{"compound": "C3GeHf2", "space_group": "P3m1, #156", "method": "DFT-HSE06", "theoretical Eg (direct) [eV]": 1.396}
{"compound": "Sc4Ga3N7", "space_group": "R3m", "method": "DFT-HSE06", "theoretical Eg (direct) [eV]": 2.353, "mh* (harmonic average over directions) [m0]": 0.659}
{"compound": "Be3N2", "space_group": "P6_3/mmc, #194", "system": "biaxial ε∥ = -1.2%, (0001) plane", "method": "RS-DDH", "theoretical Eg (direct) [eV]": 6.770, "expt.": "Be3N2 (Ia-3): band gap = 3.8 eV (film, ellipsometry)"}
{"compound": "Pb3S2Se4Sn3", "space_group": "C2, #5", "system": "biaxial ε∥ = +0.5%, (010) plane", "method": "DFT-HSE06", "theoretical Eg (direct) [eV]": 0.349}